Calculated properties

Within HSE06@PBE, a (001) slab of orthorhombic SiGe [Pmma, #51] (hydrogen-terminated film, 22.4 Å thick) is found to have an EA of 3.56 eV.

Bi substituting for Te in Mo2S2SeTe [P3m1] (1 in 4) was studied in r2SCAN+D3(BJ), where its substitution energy E$_{sub}$ equals 1.28 eV.

Within PET-OMat-S (machine-learned potential), a (110) slab of tetragonal intermetallic TiNbRu$_{2}$ [P4/mmm, #123] (6.5-Å-thick slab) is found to have a surface energy per unit area of 2.28 J m-2.

A (100) slab of tetragonal SiGeC$_{2}$ [P-4m2, #115] (hydrogen-terminated film, 11.0 Å thick) was studied in DFT-r2SCAN, where its VBM depth below vacuum equals 4.83 eV.

A 2D sheet of trigonal In$_{2}$SeS [P3m1, #156] (3L) was studied in revPBE+D3(BJ) (remark: doubtful), where its VBM depth below vacuum equals 5.61 eV.

Within DFT-PBE, a (100) slab of monoclinic Sc$_{4}$O$_{3}$Se$_{2}$S [C2, #5] (8.8-Å-thick slab) (remark: doubtful: the cells may differ in a second way, such as a distortion that only some of them made, so their differences needn't come from the stated change) is found to have a VBM depth below vacuum of 5.83 eV.

Within PET-OMAD-S (machine-learned potential), a 2D sheet of Ga$_{3}$In$_{3}$S$_{3}$Te$_{2}$Se is found to have a formation energy of -0.44 eV per atom.

An indium dopant on a germanium site (site 2 of 2) in α-Ge$_{3}$N$_{4}$ (1 in every 12 substituted) was studied in DFT-PBEsol, where its substitution energy E$_{sub}$ equals 2.99 eV.

A neutral Se-on-W antisite (next to 3 S and 3 Se) in W2Mo2S3Se5 [P3m1] (36-atom cell, from the pure elements) was studied in PBE+D3(BJ), where its E$_{f}$ equals 5.22 eV.

rhombohedral lithium gold nitride (Li$_{7}$Au$_{2}$N$_{3}$) [R-3m, #166] was studied in DFT-PBE, where its bulk modulus B equals 67 GPa.

A neutral native lanthanum interstitial in hexagonal lanthanum antimonide (La$_{5}$Sb$_{3}$) [P6$_{3}$/mcm, #193] (periodic cell with 32 atoms) was studied in LAK, where its mean density of states in a window of roughly ±0.4 eV centred on E$_{F}$ equals 0.844 states/eV per atom.

Within DFT (LDA), a (110) slab of bcc Mo (20.1-Å-thick slab) is found to have a mean density of states in a window of roughly ±0.2 eV centred on E$_{F}$ of 0.775 states/eV per atom.

Within RPBE, a (100) slab of orthorhombic palladium nickel germanide (PdNiGe$_{2}$) [Pmn2$_{1}$, #31] (5.3-Å-thick slab) is found to have a mean density of states in a window of roughly ±0.4 eV centred on E$_{F}$ of 0.494 states/eV per atom.

Within DFT-PBE, the (0001) surface of MnZn3 [P63/mmc] (4.3 Å film) is found to have a net spin moment of 0.80 μB/atom.

In experiments on Ta2O5 (Pmmm), the volume is 12.73 Å³/atom (diffraction). Within PET-MAD-S 1.6 (machine-learned potential), orthorhombic tantalum oxide (Ta$_{2}$O$_{5}$) [Pmmn, #59] is found to have a mean atomic volume of 13.8 A^3/atom.

Within DFT-PBEsol, the (11-20) surface of InAlAsSb [R3m] (8.8 Å film) is found to have a VBM depth below vacuum of 4.99 eV.

Within DFT-PBEsol, a (11-20) slab of rhombohedral titanium molybdenum carbide (TiMoC$_{2}$) [R-3m, #166] (4.5-Å-thick slab) is found to have a work function of 4.23 eV.

Within DFT-PBE, a (010) slab of orthorhombic indium sulfide (InS) [Pnnm, #58] (16.0-Å-thick slab) is found to have a work function of 4.44 eV.

monoclinic molybdenum tungsten selenide (MoWSe$_{4}$) [C2/m, #12] was studied in PBE+D3(BJ), where its a equals 26.14 Å, its b equals 3.279 Å, its unit cell dimension c equals 5.680 Å, its density equals 8.327 g/cm3, its mean nearest-neighbour (NN) spacing equals 2.529 Å and its lattice angle β of the conventional cell equals 102.5 °.

A neutral vacant nitrogen site (next to 1 Al and 3 Ga) in orthorhombic aluminum gallium nitride (AlGa$_{2}$N$_{3}$) [Imm2, #44] (periodic cell with 30 atoms) was studied in DFT-r2SCAN, where its mean outward NN displacement Δr around the defect equals -0.056 Å and its max. displacement of host atoms equals 0.145 Å.

A (100) slab of orthorhombic barium calcium zirconium oxide (BaCaZr$_{2}$O$_{6}$) [Imm2, #44] (5.9-Å-thick slab) was studied in DFT-PBE (remark: doubtful: the cells may differ in a second way, such as a distortion that only some of them made, so their differences needn't come from the stated change), where its surface energy per unit area equals 0.82 J m-2.

A neutral Bi vacancy in Bi2O2S [P-3m1] (30-atom cell, from the pure elements) was studied in PET-OMat-S (machine-learned potential), where its E$_{f}$ equals 4.29 eV.

Within DFT-PBE, AlGaSbAs [Pmm2] is found to have a density of 4.547 g/cm3, a mean nearest-neighbour (NN) spacing of 2.558 Å, a mean Al–neighbor distance (4 nearest neighbors) of 2.590 Å and a mean Ga–neighbor distance (4 nearest neighbors) of 2.596 Å.

A 2D sheet of rhombohedral CoSb$_{2}$Te$_{4}$ [R-3m, #166] (2L) was studied in rev-vdW-DF2, where its mean nearest-neighbour (NN) spacing equals 2.841 Å, its z$_{max}$ − z$_{min}$ of the atomic positions equals 23.95 Å and its mean interlayer d-spacing equals 13.44 Å.

A sheet of rhombohedral GeBiSbTe4 [R3m] (layer count 2) was studied in TPSS (remark: doubtful), where its VBM depth below vacuum equals 4.72 eV.

Within DFT-PBE, an iridium dopant on a nickel site in C15 Ni$_{2}$Hf (1 in every 16 substituted) is found to have a substitution energy E$_{sub}$ of -0.80 eV.

tetragonal intermetallic CsRb$_{2}$Ga$_{9}$ [I-4m2, #119] was studied in PET-OMat-S (machine-learned potential), where its formation energy equals -0.16 eV per atom.

A (100) slab of monoclinic intermetallic Ni$_{2}$Cu$_{5}$ [C2/m, #12] (12.3-Å-thick slab) was studied in MACE-MPA-0 (machine-learned potential), where its surface energy per unit area equals 1.69 J m-2.

Within DFT-r2SCAN, Ge substituting for Al (next to 5 Al and 1 As) in Al6As [R-3m] (8.33% Ge) (remark: doubtful: the average over energy may be far from the value at the Fermi level itself, and can even change the other way) is found to have a mean density of states in a window of roughly ±0.4 eV centred on E$_{F}$ of 0.241 states/eV per atom.

When LiGe2N3 (Cmc21) is measured, a = 9.552, b = 5.523, c = 5.039 Å (powder, time-of-flight neutron diffraction, on the paper's own axes). orthorhombic LiGe$_{2}$N$_{3}$ [Cmc2$_{1}$, #36] was studied in DFT-r2SCAN, where its a equals 9.541 Å, its b equals 5.514 Å and its unit cell dimension c equals 5.046 Å.

Within DFT-PBE, tetragonal scandium indium nitride (Sc$_{3}$InN$_{4}$) [P4/mmm, #123] is found to have an a of 3.225 Å and a unit cell dimension c of 9.183 Å.

NbWS4 [Pmma] was studied in rev-vdW-DF2, where its mean density of states in a window of roughly ±0.4 eV centred on E$_{F}$ equals 0.502 states/eV per atom.